crystal; space group; case; experimental value; method; average volume per atom [Å^3/atom]
Li2TaNbO6; R3; -; -; SevenNet-0 (machine-learned potential); 11.0
Pb3Zn2SeTe4; C2/m; +1.6% uniaxial strain along [100]; -; DFT-PBEsol; 30.1
hcp Co; P63/mmc; at 5 GPa; Co (P63/mmc) at ambient pressure: volume = 11.07 Å³/atom (diffraction); MEAM (force field); 10.8
CSiO4; P21; -; -; LDA+U; 9.1
CoAl; P-6m2; -; -; DFT-PBEsol; 11.9
SbFeO3; R3c; -; -; PBE+U; 13.5
HfZr2N3; P-3m1; -; -; DFT-PBEsol; 11.6
Nb2AlC MAX phase; -; +1% biaxial strain in the (11-20) plane; -; PET-OMat-S (machine-learned potential); 15.0